GW (G0W0@PBE) predicts that ordered Sn0.5Si0.5C (P63mc) (-0.5% uniaxial deformation along [0001]) has a computed Eg^dir of 2.908 eV.
LDA predicts that Sn2CSi (P3m1) has a density of states within about 0.2 eV of the Fermi energy of 0.161 states/eV per atom and a mean magnitude of the group velocity on the Fermi surface of 3.682 10⁵ m/s.
When unstrained LiAlO2 (R-3m) is measured, a = 2.799, c = 14.18 Å. When unstrained LiAlO2 (α, R-3m) is measured, the density is 3.401 g/cm³. PBEsol predicts that layered α-lithium aluminate (-2.4% (0001) biaxial strain) has a length of lattice vector a of 2.736 angstrom, a unit-cell parameter c of 14.27 angstrom, a density ρ of 3.550 g/cm3, an average distance from each atom to its closest neighbor of 1.935 angstrom, a min. O–1NN distance of 1.890 angstrom and a longest O–neighbour distance in the first coordination sphere of 2.072 angstrom.
SevenNet-0 (machine-learned potential) predicts that Nb3Mo2CN4 (Amm2) (-1.5% (001) biaxial strain) has an elastic strain energy of 9.169 meV/atom and an average in-plane stress (σxx + σyy)/2 (tensile > 0) of -9.049 GPa.
GFN1-xTB (tight binding) predicts that Ge2Si (C2/m) (remark: without LO-TO splitting) has an ω_max(Γ) of 385 1/cm.
optB86b-vdW predicts that ordered Si0.5Sn0.5 (Pmma) has a volume per atom of 27.1 Å^3/atom.
PBEsol gives CaZrPd4Bi2 (R-3m) (at a pressure of 4 GPa) a volume per atom of 18.9 Å^3/atom.
PBE0@PBE predicts that anti-Ruddlesden-Popper Ba4Sb2O has a computed Eg^dir of 1.855 eV.